At the Stillinger-Weber (force field) level, Cd8S5Se2Te (space group P3m1) shows an isotropic shear modulus μ (Hill approximation) of 34.39 GPa, a Young's modulus E in the Hill approximation of 85.90 GPa, an elastic constant C11 of 104.6 GPa, an elastic constant C12 of 35.09 GPa, an elastic constant C13 of 31.02 GPa and an elastic constant C33 of 109.5 GPa.
According to PBEsol, iron monoboride (space group Cmcm, #63) (+1.5% [010] uniaxial strain) has an electronic DOS in a window of about ±0.2 eV centered on the Fermi energy of 0.807 states/eV per atom, an average Fermi velocity of 2.569 10⁵ m/s, a spin polarization near the Fermi level of -49.75 %, a largest atomic spin magnetic moment of 1.237 Bohr magnetons, a magnetocrystalline anisotropy energy (MAE, easy axis positive) of 0.027 meV atom⁻¹ and a MCA energy density (+ easy axis, − easy plane) of 0.561 MJ/m³. In the lab, unstrained FeB (Pnma) shows an ordered moment of 1.1 μB (for Fe, 4 K, magnetisation) and a magnetic anisotropy constant of 0.4 MJ/m³ (an effective constant for the orthorhombic crystal, at room temperature).
According to optB88-vdW, wurtzite ZnSe (space group P63mc) (-0.75% uniaxial strain along [1-100]) has an electron effective mass m* of 0.09 m_e. In the lab, unstrained ZnSe (F-43m) shows an electron mass of 0.16 m_e (zone-centre band edge, estimated for 0 K).
At the r2SCAN level, CoMn2NbO6 (space group P1) shows a largest atomic spin magnetic moment of 4.221 Bohr magnetons.
At the HSE06 level, Pb11SnAg2Ni6 (space group Pm, #6) shows a computed VBM–CBM gap of 0.00 eV.
According to HSE06, FeIr3Pd3 (space group Cm) (remark: not the ground state) has a computed VBM–CBM gap of 0.00 eV.
According to MACE-MPA-0 (machine-learned potential), AlAuSr2 (space group Amm2, #38) has a bulk modulus K of 29 GPa.
According to PET-OMat-S (machine-learned potential), HgCdSeTe (space group Pmm2, #25) has a ΔHf of -0.35 eV/atom.